crystal & space group & system & experiment & functional & remark & result \\
\hline
Cs3TaO4 & Pnma & - & - & DD-RSH-CAM with spin-orbit coupling & - & calculated DD-RSH-CAM direct–fundamental gap difference E$_g$,dir − E$_g$ 0.00 eV \\
211 MAX phase Zr$_2$AlC & - & dilute As impurity & - & DFT-r2SCAN & - & solution energy of As on the C site -0.42 eV; solution energy of As on the C site at saturation 2.30 eV; misfit volume of substitutional arsenic on the carbon sublattice 14.4 Å³ \\
triclinic Li$_{12}$Mo$_5$O$_{17}$ & P-1 & - & - & DFT-r2SCAN & - & crystallographic density D$_x$ 4.60 g/cm³; E$_{hull}$ (compound itself excluded from the hull) 51 meV/atom; cohesion energy 5.00 eV/atom \\
orthorhombic SrSc$_2$S$_4$ & Pnma & - & - & r2SCAN, averaged at 300 K, over all directions & - & average hole effective mass 0.81 m₀ \\
cubic MgCd$_3$S$_4$ & P-43m & - & - & DD-RSH-CAM with spin-orbit coupling & - & calculated VBM–CBM gap 3.31 eV \\
tetragonal Fe$_4$Ni$_5$ & I4/mmm & - & - & DFT-r2SCAN & - & magnetic moment 1.73 μ_B/atom \\
NaBa3VO6 & R-3c & - & - & DFT-r2SCAN & - & average volume per atom 15.6 Å³ per atom \\
LaIn2 & Imma & (001) surface & - & DFT-r2SCAN & - & work function 2.82 eV \\
rhombohedral Ba$_6$SnNb$_4$O$_{18}$ & R-3m & - & - & DFT-HSE06 & - & magnetic moment 0.00 μ_B/atom \\
orthorhombic Hf$_4$SiN$_2$ & Cmcm & - & - & DFT-r2SCAN & - & average volume per atom 14.7 Å³ per atom \\
monoclinic Sr$_3$WN$_4$ & C2/c & - & - & DFT-HSE06 & - & calculated smallest direct gap 3.08 eV; calculated energy gap including spin-orbit interaction 3.07 eV \\
monoclinic Cs$_{24}$Pr$_7$CrO$_{24}$ & Cm & - & - & r2SCAN0 & - & average volume per atom 27.7 Å³ per atom \\
orthorhombic calcium metagermanate & Cmcm & (130) surface, atoms: as cut & - & band alignment in G0W0 (on r2SCAN's bands) & - & IP (G0W0) 6.59 eV; E$_{vac}$ − E$_{CBM}$ (G_0W_0) 1.25 eV \\
monoclinic Ba$_2$Ni & C2/m & - & - & DFT-r2SCAN & - & mean formation energy of a set of vacancies 1.07 eV \\
orthorhombic CaTi$_3$O$_7$ & Pnma & Sb$_\text{Ti}$ & - & the study of a defect in HSE06 (with r2SCAN's lattice and size correction) & - & HSE06 donor ionization energy 1.73 eV; HSE06 defect acceptor level above the VBM 3.08 eV; distance of the deepest charge transition level from the closer band edge, calculated with HSE06 1.73 eV \\
tetragonal Hf$_3$MnRu$_4$ & P4/mmm & - & - & DFT-r2SCAN & - & crystallographic density D$_x$ 12.80 g/cm³; E$_{hull}$ (compound itself excluded from the hull) 31 meV/atom; cohesion energy 6.59 eV/atom; electronic density of states at the Fermi level N(E$_F$) 0.67 per eV per atom \\
ε-titanium monoxide & - & - & TiO (phase not stated): work function 4.7 eV (photoemission spectroscopy) & r2SCAN+rVV10, for its lowest face & - & E$_{surf}$ 2.01 J/m²; work function 3.54 eV \\
Ba7Al4Ge9 & Fmm2 & - & - & DFT-r2SCAN & - & magnetic moment 0.00 μ_B/atom \\
orthorhombic Ba$_2$Ge$_2$Te$_5$ & Pna2$_1$ & - & - & derived from a search for surface states (r2SCAN+rVV10) & may differ on a face or cut of like energy & surface-to-bulk band gap ratio (semilocal DFT) 76 % \\
orthorhombic Ga$_2$GeO$_5$ & Pnnm & - & - & r2SCAN, without spin-orbit coupling, over all directions & - & conduction-band effective mass 0.32 m₀ \\
rhombohedral Tl$_2$BaO$_2$ & R-3m & (0001) surface & - & r2SCAN+U+rVV10 & - & valence band maximum below the vacuum level 5.06 eV \\
tetragonal YZrSn & I4/mmm & - & - & DFT-r2SCAN & - & average volume per atom 26.4 Å³ per atom \\
LaScPt & P4/nmm & - & - & r2SCAN+rVV10 & - & bulk elastic modulus 82 GPa \\
L12 YIn$_3$ & - & - & - & DFT (LDA) & - & magnetic moment 0.00 μ_B/atom \\
tetragonal CoNiSi$_4$ & P4/mmm & - & - & DFT (LDA) & - & crystallographic density D$_x$ 5.15 g/cm³; E$_{hull}$ (compound itself excluded from the hull) -23 meV/atom; electronic density of states at the Fermi level N(E$_F$) 0.18 per eV per atom \\
rhombohedral rhodium sesquioxide & R-3c & - & optical gap 1.22 eV (corundum, 298 K, indirect, reflectance) & DFT-HSE06 & - & calculated VBM–CBM gap 2.53 eV \\
orthorhombic Ag$_2$BeSiO$_4$ & Pca2$_1$ & - & - & DFT-HSE06 & - & ΔH$_f$ -1.81 eV/atom \\
Sr3Ga2O6 & I4/mmm & Pd on Ga's site & - & r2SCAN, against HSE06's band edges & - & depth of the donor charge transition level from the CBM 2.21 eV; acceptor energy level E$_A$ measured from the top of the valence band 1.71 eV; ionization energy of the deepest defect level, measured from the nearer band edge 1.14 eV \\
rhombohedral Co$_3$Os$_4$ & R-3m & (10-17) surface & - & DFT-r2SCAN & - & work function 5.00 eV \\
rhombohedral Bi$_2$SnTe$_4$ & R-3m & - & bulk modulus 35 GPa (synchrotron powder XRD in a diamond anvil cell) & r2SCAN+rVV10 & - & bulk elastic modulus 31 GPa \\
orthorhombic ErPt & Pnma & (101) surface, slab: large & - & RPBE & - & RPBE ΔE$_{ads}$(*S) -1.988 eV \\
rhombohedral Na$_2$ZrI$_6$ & R-3 & (0001) surface & - & band alignment in G0W0 (on r2SCAN's bands) & - & IP (G0W0) 7.81 eV; E$_{vac}$ − E$_{CBM}$ (G_0W_0) 4.24 eV \\